C10H7F3O3 (P-1): calculated and measured properties

Volume
- calculated, r²SCAN+rVV10: 9.63 Å³/atom
- expt.: 10.09 Å³/atom (100 K, diffraction)